{"compound": "ordered Hg0.5Zn0.5S", "space_group": "P63mc, no. 186", "method": "DFT (LDA)", "θD from the mean sound velocity [K]": 222.1}
{"compound": "Ga5AlN6", "space_group": "R3, no. 146", "method": "DFT (LDA)", "remark": "doubtful: it includes the strain energy of another functional's geometry", "formation energy [eV atom⁻¹]": -1.0}
{"compound": "V4SSeTe6", "space_group": "P3m1", "method": "rev-vdW-DF2", "mean atomic volume [Å³ per atom]": 24}
{"compound": "ordered InP0.25Sb0.75", "space_group": "P3m1, no. 156", "method": "PBE+D3(BJ)", "mean atomic volume [Å³ per atom]": 33}
{"compound": "HfZrTiN3", "space_group": "P3m1, no. 156", "system": "biaxially strained by -0.8% in the (0001) plane", "method": "DFT (PBEsol)", "computed VBM–CBM gap [eV]": 0.0}
{"compound": "cubic RbCdF3", "system": "shear strain of +1.5% between the [001] and [110] directions", "method": "DFT (PBE)", "average electron effective mass [mₑ]": 0.43}
{"compound": "CuFeOTe", "space_group": "P3m1, no. 156", "method": "CHGNet 0.3.0 (machine-learned potential)", "remark": "not the ground state", "c11 [GPa]": 91.88, "c12 [GPa]": 68.14, "c13 [GPa]": 35.66, "c33 [GPa]": -0.34, "c44 [GPa]": 0.53}
{"compound": "4H-ZnSe", "method": "DFT (r2SCAN)", "mean atomic volume [Å³ per atom]": 23, "experiment": "ZnSe (F-43m): volume = 22.55 Å³/atom (diffraction)"}
{"compound": "Sr2HfRuO6", "space_group": "I4/m", "system": "-1% biaxial strain in the (001) plane", "method": "DFT (PBE)", "density of electronic states g(E) within roughly 0.2 eV on either side of the Fermi level [states/eV per atom]": 0.266, "electron spin polarization in an energy window around EF [%]": -98.34, "max. atomic spin moment ms [Bohr magnetons]": 1.402}
{"compound": "MgSnAs2", "space_group": "P3m1, no. 156", "method": "DFT (PBE)", "minimum optical phonon frequency ω_min at the Γ point (imaginary modes negative) [cm^-1]": 44.55}
{"compound": "FePt", "space_group": "Pm-3m, no. 221", "method": "DFT (PBEsol)", "remark": "not the ground state", "total magnetic moment per atom [μ_B/atom]": 1.7, "experiment": "FePt (P4/mmm): saturation moment per atom = 1.7 μB (magnetization)"}
{"compound": "Ge3SSeTe", "space_group": "P3m1", "method": "DFT (PBEsol)", "c13 [GPa]": 30.01, "c33 [GPa]": 56.76, "c44 [GPa]": 34.79, "VRH Poisson's ratio": 0.248, "longitudinal acoustic velocity (polycrystalline average) [km s⁻¹]": 3.946, "speed of sound (shear waves, polycrystal) [km s⁻¹]": 2.283}